Computed values

Within DFT-r2SCAN, monoclinic Mg5PbTe2Se4 (Cm) is found to have an effective mass of electrons of 0.52 m0.
Within DFT-PBE, the (010) surface of HfZr2MoC4 (Cm) (8.1 Å film) is found to have an average nearest-neighbor distance of 2.150 Å, a slab thickness between the outermost nuclei of 6.580 Å and a shortest nearest-neighbor distance of 1.984 Å.
Within vdW-DF-cx, a neutral In-site vacancy (VIn) (8-fold site) in rhombohedral intermetallic In5Bi (R-3m) (24-atom cell) is found to have an electronic DOS in a window of about ±0.4 eV centered on the Fermi energy of 0.455 states/eV per atom.
A sheet of GaS (R-3m) (2 layers) was studied in HSE06@PBE, where its calculated VBM–CBM gap equals 2.84 eV. As measured, GaS (3-layer polytype, R-3m) has a band gap of 2.55 eV (film, room-temperature photoluminescence).
Within PET-OMAD-S (machine-learned potential), Br substituting for Se (BrSe) (next to 3 Pt) in trigonal hafnium platinum selenide (HfPtSe4) (P-3m1) (1 in 16) (remark: doubtful: it includes the strain energy of another functional's geometry) is found to have a substitutional energy of 0.41 eV.
Zn substituting for Co (ZnCo) in tetragonal intermetallic CoNiAl2 (P4/mmm) (1 in 8) was studied in PW91, where its electronic DOS in a window of about ±0.4 eV centered on the Fermi energy equals 0.490 states/eV per atom, its spin polarisation of the electronic states near the Fermi level equals -0.07 %, its net μ_spin per cell equals 2.205 μB and its highest spin magnetic moment among all atomic sites equals 0.453 μB.
the (110) body-centered cubic molybdenum surface (13.4 Å film) was studied in CHGNet 0.3.0 (machine-learned potential), where its surface energy γ equals 1.93 J/m². In the lab, Mo (Im-3m) shows a mean surface energy of 1.96 J/m² (solid-vapor, at the melting point).
Within DFT-r2SCAN, the (11-20) surface of GaAl2PAs2 (P3m1) (4.0 Å film) (remark: doubtful: it includes the strain energy of another functional's geometry) is found to have a surface energy γ of 0.68 J/m².